Computed values

When the neutral Sn vacancy in orthorhombic Sn2Ge3SiN8 (Imm2) (28-atom cell) is calculated with r2SCAN, the average outward relaxation of the first-neighbor shell around the defect is 0.043 angstrom and the largest host-atom relaxation distance is 0.135 angstrom.
When a Ge-for-Si substitution (7-fold site) in rhombohedral Pd2AuSi4 (R-3m) (1 in 28) is calculated with r2SCAN, the electronic density of states near the Fermi level (within about 0.4 eV) is 0.292 states/eV per atom.
When a Ni-for-Si substitution (next to 3 Co, 3 Mo, 1 Ru and 3 Si) in trigonal Mo3RuCo2Si3 (P3m1) (1 in 12) is calculated with PBEsol, the electronic density of states near the Fermi level (within about 0.4 eV) is 0.701 states/eV per atom.
When a (1 0 0) slab of orthorhombic Sr3AsBi (Pmmn) (4.8 Å film) is calculated with PBEsol, the surface energy per unit area is 0.63 J m⁻².
When a (0 1 0) slab of monoclinic Sc3NO3 (P21/m) (4.7 Å film) is calculated with r2SCAN+D3(BJ)-ATM, the ionization potential is 5.14 eV.
When tetragonal Hf4TaNb3N4 (I4mm) is calculated with PBEsol, the transverse wave speed cT in a polycrystalline solid is 2.977 km/s and the θD from elastic constants is 412.2 K.
We ran PBEsol on the neutral Cu vacancy in B27 YCu (32-atom cell) and found that its electronic density of states near the Fermi level (within about 0.4 eV) is 0.816 states/eV per atom.
We ran PBEsol on tetragonal FePd3 (I4/mmm) (remark: without LO-TO splitting) and found that its ω_max(Γ) is 226 cm-1.
We ran PBEsol on monoclinic Ta10Nb (C2/m) and found that its volume is 17.7 Å³/atom.
We ran HSE06 on a C-for-N substitution (next to 6 Al) in trigonal YSc2Al3N6 (P-3m1) (1 in 24) (remark: doubtful: it includes the strain energy of another functional's geometry) and found that its substitution energy is 3.87 eV.
When an In-for-Sn substitution in tetragonal Ni2AuSn (I4/mmm) (1 in 8) is calculated with SG4 (remark: doubtful: it includes the strain energy of another functional's geometry), the substitution energy is 0.07 eV.
We ran PBEsol on a (1 1 1) slab of cubic HoIn3 (Pm-3m) (5.3 Å film) (remark: doubtful: the average over energy may be far from the value at the Fermi level itself, and can even change the other way) and found that its electronic density of states near the Fermi level (within about 0.2 eV) is 2.385 states/eV per atom.
We ran rVV10 on the neutral S vacancy (site 4 of 4) in orthorhombic ZrNb2MoS8 (Imm2) (24-atom cell) and found that its electronic density of states near the Fermi level (within about 0.4 eV) is 0.595 states/eV per atom, its spin polarization ratio near the Fermi energy is -0.69 % and its maximum local spin moment is 0.091 μ_B.
When the (001) surface of TlIO4 (I41/a) (12.6 Å film) is calculated with PET-MAD-S 1.6 (machine-learned potential), the surface energy per unit area is 0.20 J m⁻².
When a (1 0 1) slab of tetragonal Ba2Rh (P42/mnm) (7.7 Å film) is calculated with PBEsol, the work function φ is 2.20 eV.
When an As-for-N substitution in pyrite-type GeN2 (1 in 16) is calculated with HSE06, the calculated largest energy gap near the Fermi level is 2.454 eV and the calculated energy of the lowest unoccupied state relative to the highest occupied state is 2.454 eV.
We ran r2SCAN on a neutral S interstitial in In2Ga3P3S3 (Pm) (33-atom cell, from the pure elements) and found that its formation enthalpy is 0.77 eV.
We ran r2SCAN+D3(BJ)-ATM on a (1 0 0) slab of tetragonal ZrRuPdGa (I-4m2) (8.4 Å film) and found that its electronic density of states near the Fermi level (within about 0.2 eV) is 0.521 states/eV per atom.
We ran rMS-RPBEl on a thin (110)-oriented layer of PtGe2 (platinum digermanide) (about 11 Å thick) and found that its electronic density of states near the Fermi level (within about 0.2 eV) is 0.363 states/eV per atom.
When CaTi2In2Ga2 (Imm2) is calculated with LDA, the electronic density of states near the Fermi level (within about 0.4 eV) is 0.745 states/eV per atom and the ΔE_mix vs. I4/mmm CaTi2Ga4 and I4/mmm CaTi2In4 is 31.80 meV atom⁻¹.
When the (001) surface of Cs2MnSnTe4 (Fddd) (19.0 Å film) is calculated with HSE06, the maximum local spin moment is 4.538 μ_B.
We ran HSE06 on the (110) surface of Hf2CuGe (P21/m) (9.0 Å film) (remark: doubtful: it includes the strain energy of another functional's geometry) and found that its surface energy per unit area is 2.18 J m⁻².
When a neutral B-on-As antisite defect in tetragonal Ga2AlBAs4 (P-42m) (64-atom cell, from the pure elements) is calculated with HSE06 (remark: doubtful: it includes the strain energy of another functional's geometry), the formation enthalpy is 3.31 eV.
We ran r2SCAN on a neutral V-on-Mn antisite in Mn2V2O7 (P-1) (66-atom cell) and found that its calculated largest energy gap near the Fermi level is 0.237 eV and its calculated energy of the lowest unoccupied state relative to the highest occupied state is 0.189 eV. When undoped Mn2V2O7 (beta, monoclinic thortveitite-like, C2/m) is measured, the band gap is 1.75 eV (powder, UV-vis diffuse reflectance).
We ran HSE06 on the (010) surface of Nb3MoRu (Cmcm) (16.1 Å film) and found that its work function φ is 4.09 eV.
We ran HSE06 on a Pb-for-Ag substitution in monoclinic SrAgVO4 (P21/m) (1 in 4) (remark: doubtful: a missing or small moment may come from starting with too little spin, or none) and found that its calculated largest energy gap near the Fermi level is 3.339 eV and its calculated energy of the lowest unoccupied state relative to the highest occupied state is 0.000 eV.
We ran PBEsol on a B-for-C substitution in beta-cadmium oxalate (1 in 8) and found that its net μ_spin per cell is 1 μ_B and its maximum local spin moment is 0.121 μ_B.
We ran HSE06 on a neutral Hg vacancy in a sheet of HgI2 (24-atom cell) (remark: doubtful) and found that its ionization potential is 6.85 eV.
When a (11-20) slab of rhombohedral Ti2InN (R-3m) (4.6 Å film) is calculated with r2SCAN, the electronic density of states near the Fermi level (within about 0.2 eV) is 0.502 states/eV per atom.
When a (10-10) slab of hexagonal Hf3RhCo2Al3 (P-62m) (17.8 Å film) is calculated with HSE12s (remark: doubtful: it includes the strain energy of another functional's geometry), the surface energy per unit area is 2.43 J m⁻².
When a Te-for-S substitution in wurtzite zinc sulfide (P63mc) (25% Te) is calculated with PBEsol+U, the calculated largest energy gap near the Fermi level is 0.324 eV and the calculated energy of the lowest unoccupied state relative to the highest occupied state is 0.324 eV. When undoped ZnS (2H, P63mc) is measured, the band gap is 3.91 eV (2 K, gap at Gamma).
We ran PBEsol on a Cd-for-Rh substitution in cubic CrRh3 (Pm-3m) (1 in 24) and found that its electronic density of states near the Fermi level (within about 0.4 eV) is 1.002 states/eV per atom, its spin polarization ratio near the Fermi energy is 32.45 %, its net μ_spin per cell is 10.68 μ_B and its maximum local spin moment is 1.991 μ_B.